Simulation summary

WHfO4 (P-1) / r2SCAN (remark: doubtful: it includes the strain energy of another functional's geometry) / energy of formation: -2.7 eV/atom
carbon (R-3m), 2D slab, number of layers: 4 / LDA / cleavage energy: 0.2 J/m2
InSc5N6 (C2/m) / PET-OMAD-S (machine-learned potential) / energy of formation: -1.7 eV/atom
Ti2HfN3 (P-3m1), neutral point defect Vac_Ti (site 3 of 3), 48-atom host supercell / PBEsol / density of states within about 0.4 eV of the Fermi level: 0.370 states/eV per atom
Ir4Mo2NbTaSi4 (Pm) / r2SCAN / net moment: 0.1 μB/atom
In2Mg (C2/m) / PBEsol / density of states within about 0.4 eV of the Fermi level: 0.403 states/eV per atom
NbHfSe4, point defect Br_Se (next to 1 Hf and 2 Nb) in a sheet, 12.5% Br substitution / PBE (remark: doubtful: the cells may differ in a second way, such as a distortion that only some of them made, so their differences needn't come from the stated change) / height between the outermost atoms: 3.467 Å / mean distance from the doped site to its 3 nearest neighbours: 2.816 Å / change in area per atom: 2.074 %
ordered WS1.5Se0.5 (Cm), 2D slab, number of layers: 3 / PBE+D3(BJ) (remark: doubtful) / ionization energy: 5.5 eV
AlFeLa2O6(11-20) slab (R-3), 5.5 Å thin film / PBE (remark: not the ground state) / largest spin moment on one atom: 3.523 μB
ilmenite-type zinc metastannate (R-3) / PBEsol / volume: 12 Å³/atom
ordered In0.25Ga0.75N (P63mc), neutral point defect Ga_i, vs. pure elements, 48 atoms/cell / PBE (remark: doubtful: it includes the strain energy of another functional's geometry) / defect formation energy: 7.4 eV
CaNiGeH (P4/nmm) / PBEsol / lattice constant a: 3.941 Å / lattice constant c: 7.547 Å / density: 4.884 g/cm³ / mean distance to the nearest neighbour: 2.300 Å / shortest distance between two atoms: 2.278 Å; vs expt.: a = 4.004, c = 7.765 Å (diffraction)
Ga2AlN3 (Fmm2), 2D slab, 1L nanosheet / PBEsol0 / electron affinity: 1.9 eV
titanium disilicide, (100) slab, thickness ≈ 7 Å, Hf substituted for the outermost Ti / WC / density of states within about 0.2 eV of the Fermi level: 0.660 states/eV per atom
silicon carbide (P-6m2), 2D slab, number of layers: 2 / LDA / cleavage energy: 0.3 J/m2
R-Nb2O5 (C2/m), (110) surface, 7.3 Å film / PBEsol / theoretical smallest direct gap: 3.259 eV; vs expt.: bulk Nb2O5 (orthorhombic T-phase, Pbam): band gap = 3.42 eV (powder, UV-vis spectroscopy)